Computed values

* C22H12S2 in P21, +3% shear strain between [010] and [100]: HSE06+D3(BJ) (remark: doubtful: the cells may differ in a second way, such as a distortion that only some of them made, so their differences needn't come from the stated change) computed lowest direct bandgap 2.009 eV, hole effective mass (harmonic mean over directions) 1.467 m0
* C$_{7}$H$_{4}$Br$_{2}$O in P2$_{1}$/m, biaxially strained by +3% in the (010) plane, cell otherwise fixed: DD-RSH-CAM computed lowest direct bandgap 4.549 eV
* CaF$_{6}$Ni in R$\bar{3}$, biaxially strained by +3.6% in the (11$\bar{2}$0) plane, cell otherwise fixed: SCAN computed lowest direct bandgap 2.599 eV
* CdHg$_{4}$Se$_{2}$Te$_{4}$Zn in C2: GW (G₀W₀@PBEsol) computed lowest direct bandgap 1.897 eV
* CsHgN$_{3}$O$_{6}$ in R3: AM05 computed lowest direct bandgap 1.966 eV
* ScGa3N2As2 in Cm, at 3 GPa: r²SCAN (remark: doubtful: the gap is so narrow that the bands may be crossed or inverted) computed lowest direct bandgap 0.498 eV
* C$_{6}$H$_{10}$INO$_{2}$ in P$\bar{1}$, at 2 gigapascals: rVV10 computed lowest direct bandgap 3.435 eV
* ordered Na$_{0.5}$Li$_{0.5}$TaS$_{2}$ in P$\bar{3}$m1: rVV10 computed lowest direct bandgap 1.447 eV
* CaHg$_{2}$MgS$_{7}$Zn$_{3}$ in Cm, at 1.5 gigapascals: HSE computed lowest direct bandgap 2.462 eV
* corundum-type In$_{2}$O$_{3}$ in R$\bar{3}$c, applied [1$\bar{1}$00]–[11$\bar{2}$0] shear of +6.75%: DFT-LDA computed lowest direct bandgap 1.059 eV [expt.: unstrained In2O3 (Ia-3): optical gap = 3.7 eV]
* bcc Ar in Im-3m: MN15 computed lowest direct bandgap 11.24 eV [expt.: Ar (Fm-3m): band gap = 14.2 eV (exciton series limit in absorption and reflection)]
* HgTe in P3$_{2}$21: rev-vdW-DF2 computed lowest direct bandgap 0.593 eV [expt.: HgTe (F-43m): band gap = 0 eV (a semimetal, at an unstated temperature)]
* Li5NCl2 in Immm: PBEsol+D3(BJ) computed lowest direct bandgap 2.603 eV
* Cl$_{8}$Ge$_{3}$ in F$\bar{4}$3c, at 2 gigapascals: M05 computed lowest direct bandgap 5.635 eV
* anorpiment (As2S3) in P-1: rev-vdW-DF2 computed lowest direct bandgap 1.804 eV [expt.: As2S3 (phase not stated): smallest direct gap = 2.8 eV (single crystal, absorption)]
* ordered K$_{0.25}$Rb$_{0.75}$I in Cmmm: r²SCAN computed lowest direct bandgap 4.458 eV